Calculated properties

## Pb₁₃Sn₂Si [P3m1]
LDA results
electronic DOS in a window of about ±0.4 eV centered on the Fermi energy: 0.338 states/eV per atom

## Mn₃Si₂Te₆ [P3̄1c], at 1.5 GPa
r²SCAN results
remark: not the ground state
electronic DOS in a window of about ±0.4 eV centered on the Fermi energy: 0.337 states/eV per atom
degree of spin polarisation around EF: 15.52 %
maximum local spin moment: 4.211 Bohr magnetons
experiment: Mn3Si2Te6 (P-31c) at ambient pressure: ordered moment = 4.55 μB (for Mn, neutron diffraction)

## ordered Sc₃Sn₀.₅Ge₀.₅Te₂ [C2/m]
HSEsol results
electronic DOS in a window of about ±0.4 eV centered on the Fermi energy: 0.358 states/eV per atom

## Mn₂N [Pbcn], spins ferromagnetic
GGA-PBEsol results
electronic DOS in a window of about ±0.4 eV centered on the Fermi energy: 0.898 states/eV per atom
degree of spin polarisation around EF: 8.64 %
maximum local spin moment: 1.625 Bohr magnetons
experiment: Mn2N (orthorhombic, Pbcn): ordered moment = 1.6 μB (for Mn, 120 K)

## ordered Ni₄Zn₂.₅Hg₀.₅Ge [Cmmm], +2.4% biaxial strain in the (001) plane, other dimensions held
GGA-PBEsol results
electronic DOS in a window of about ±0.4 eV centered on the Fermi energy: 0.519 states/eV per atom
total energy per atom referenced to zero strain: 13.91 meV atom⁻¹
avg. in-plane stress (+ = tension): 7.379 GPa

## Sc4NiIn3 [P4/mmm], spins alternating (110) planes
SOGGA11 results
electronic DOS in a window of about ±0.4 eV centered on the Fermi energy: 0.798 states/eV per atom
maximum local spin moment: 0.000 Bohr magnetons
ΔE relative to the ferromagnetic (FM) start: 33.37 meV per Ni atom

## GaSb [Pa3̄], -0.8% biaxial strain in the (111) plane
HSE results
electronic DOS in a window of about ±0.4 eV centered on the Fermi energy: 0.082 states/eV per atom

## PuB₂C [R3̄m], +1.5% biaxial strain in the (10-10) plane
r²SCAN results
electronic DOS in a window of about ±0.4 eV centered on the Fermi energy: 0.626 states/eV per atom
degree of spin polarisation around EF: 65.97 %
maximum local spin moment: 4.394 Bohr magnetons

## TiNb₂Ba₃O₉ [P3̄m1], at 20 GPa
GGA-PBEsol results
electronic DOS in a window of about ±0.4 eV centered on the Fermi energy: 0.199 states/eV per atom

## Cu₆Co₃TiZr₂ [Fmmm]
r²SCAN results
electronic DOS in a window of about ±0.4 eV centered on the Fermi energy: 0.380 states/eV per atom

## HfNb5VN7 [I4mm]
r²SCAN results
electronic DOS in a window of about ±0.4 eV centered on the Fermi energy: 0.394 states/eV per atom
degree of spin polarisation around EF: 8.52 %
maximum local spin moment: 1.837 Bohr magnetons

## ZrCr₂S₄ [C2/m], spins alternating (100) planes
r²SCAN results
electronic DOS in a window of about ±0.4 eV centered on the Fermi energy: 0.515 states/eV per atom
maximum local spin moment: 3.311 Bohr magnetons
ΔE vs. ferromagnetic start: 62.61 meV per Cr atom

## Ir₂ZrSiGe [I4mm], -4.5% uniaxial strain along [001], other dimensions held
r²SCAN results
electronic DOS in a window of about ±0.4 eV centered on the Fermi energy: 0.329 states/eV per atom
total energy per atom referenced to zero strain: 41.51 meV atom⁻¹
uniaxial tensile stress (negative in compression): -19.25 GPa

## In₃NiCo₂ [P4/mmm]
MS1 results
electronic DOS in a window of about ±0.4 eV centered on the Fermi energy: 0.541 states/eV per atom
degree of spin polarisation around EF: -33.74 %
maximum local spin moment: 1.160 Bohr magnetons

## Mo2Re2S3Te5 [P3m1], at 1 GPa
HSE results
electronic DOS in a window of about ±0.4 eV centered on the Fermi energy: 0.224 states/eV per atom
degree of spin polarisation around EF: 45.07 %
maximum local spin moment: 0.792 Bohr magnetons

## Ni₃Ti [R3̄m]
r²SCAN results
electronic DOS in a window of about ±0.4 eV centered on the Fermi energy: 0.332 states/eV per atom
energy relative to the I4/mmm phase: -60.34 meV atom⁻¹